Q: What does PBEsol give for a 2D sheet of Bi2ZnSe4?
A: The CBM depth below vacuum is 4.8 eV.

Task: estimate the PBE0@PBE result for the (001) surface of rock-salt NaCl in Fm-3m (8.4 Å film).
Answer: CBM depth below vacuum 1.0 eV
As measured, NaCl (Fm-3m) has an electron affinity of 0.8 eV (published photoelectric threshold minus luminescence-excitation gap).

Task: estimate the HSE06 result for selenium-site bismuth (next to 1 Mo and 2 W) in a sheet of MoWS2Se2 (1 of 12 replaced) (remark: doubtful).
Answer: CBM depth below vacuum 5.5 eV

Q: What does PBEsol give for the (11-20) surface of InGaPAs in P3m1 (6.1 Å film)?
A: The CBM depth below vacuum is 4.6 eV.

Task: estimate the PBEsol result for the GaN (10-10) surface (8.3 Å thin film).
Answer: CBM depth below vacuum 4.1 eV
Experimentally, it has an electron affinity of 4.06 eV ((10-10) face, scanning tunnelling spectroscopy in vacuum).

Q: What does MS2 give for a 2D sheet of Bi2Te2Se in #166 (layer number N = 1)?
A: The CBM depth below vacuum is 4.5 eV.

Q: What does PBEsol give for the Zn3Hg2S4Se (010) surface in #44 (7.9 Å thin film)?
A: The CBM depth below vacuum is 4.4 eV.

Q: What does HSE06@PBE give for the Li4C2PN3 (110) surface in #38 (6.0 Å thin film)?
A: The CBM depth below vacuum is 1.5 eV.